compound & symmetry & system & functional & remark & result & experiment \\
\hline
Ca2GdO3 & P-3m1 & - & DFT (PBEsol) & not the ground state & lattice parameter along the a axis 3.369 angstrom; unit cell dimension c 8.365 angstrom; ρ 5.762 g/cc; mean nearest-neighbour distance 2.388 angstrom & - \\
Cd2HgSe3 & Cm & - & DFT (r2SCAN) & - & lattice parameter along the a axis 7.534 angstrom; b lattice parameter 4.354 angstrom; unit cell dimension c 10.64 angstrom; ρ 6.304 g/cc; mean nearest-neighbour distance 2.660 angstrom; average distance from Hg to its 4 nearest neighbors 2.673 angstrom & - \\
C54-titanium disilicide & - & - & DFT (PBEsol) & - & lattice parameter along the a axis 4.762 angstrom; b lattice parameter 8.182 angstrom; unit cell dimension c 8.496 angstrom; ρ 4.175 g/cc; mean nearest-neighbour distance 2.523 angstrom & a = 4.8, b = 8.27, c = 8.55 Å (quoted from Rosenkranz and Frommeyer, on the paper's own axes), density = 4.13 g/cm³ (pycnometry) \\
Cs2AgI & P4/mmm & - & hybrid DFT (HSE06) & - & lattice parameter along the a axis 4.615 angstrom; unit cell dimension c 9.297 angstrom; ρ 4.198 g/cc; mean nearest-neighbour distance 3.999 angstrom & - \\
SrCaPt3Zn & R3m & at 5 GPa & DFT (r2SCAN) & - & lattice parameter along the a axis 5.554 angstrom; unit cell dimension c 12.38 angstrom; ρ 11.73 g/cc; mean nearest-neighbour distance 2.752 angstrom; shortest Pt–neighbor distance in the first coordination shell 2.610 angstrom; longest Pt–neighbour distance in the first coordination sphere 3.189 angstrom & - \\
Ta2CrRu & P4/mmm & - & DFT (r2SCAN) & - & lattice parameter along the a axis 3.109 angstrom; unit cell dimension c 6.257 angstrom; ρ 14.14 g/cc; mean nearest-neighbour distance 2.680 angstrom & - \\
Cs2Cd2SnTe4 & C2/m & -2% uniaxial strain along [100] & DFT (r2SCAN) & - & lattice parameter along the a axis 17.06 angstrom; b lattice parameter 4.735 angstrom; unit cell dimension c 9.023 angstrom; ρ 5.368 g/cc; mean nearest-neighbour distance 3.106 angstrom; shortest Te–neighbor distance in the first coordination shell 2.768 angstrom & - \\
Mg2Cd2Hg2TeS5 & C2 & +3% uniaxial strain along [010] & hybrid DFT (HSE06) & - & lattice parameter along the a axis 5.897 angstrom; b lattice parameter 18.18 angstrom; unit cell dimension c 5.896 angstrom; ρ 5.056 g/cc; mean nearest-neighbour distance 2.537 angstrom; shortest Cd–neighbor distance in the first coordination shell 2.537 angstrom & - \\